Computed values

V$_5$Ta in P-3m1, trigonal by DFT-PBEsol → formation energy 0.0 eV/atom
RuFeSi$_4$ in P4/mmm, tetragonal, superlattice, 1/1 stacking by DFT-PBEsol → formation energy -0.5 eV/atom
Pt$_3$TaMg$_2$ in P4/mmm, tetragonal by PET-MAD-S 1.6 (machine-learned potential) → formation energy -0.8 eV/atom
AuCdTi$_2$ in P2$_1$/m, monoclinic, superlattice, 2/2 stacking by DFT-PBEsol → formation energy -0.2 eV/atom
NiNb in P4/mmm, tetragonal by DFT-PBEsol → formation energy -0.2 eV/atom [experiment: Nb6.5Ni6.5 (alloy, R-3m): formation enthalpy -293.8 kJ/mol, or -0.2342 eV/atom (calorimetry)]
In$_4$AuAg in P-3m1, trigonal, superlattice, 4/4 stacking by DFT-PBEsol → formation energy 0.0 eV/atom
BiIn$_2$Cd$_2$SbSe$_2$ in Pm, monoclinic, superlattice, 1/1 stacking by DFT-r2SCAN → formation energy -0.4 eV/atom
LiNaB$_2$C$_2$ in P-6m2, hexagonal, superlattice, 4/4 stacking by DFT-PBEsol → formation energy -0.2 eV/atom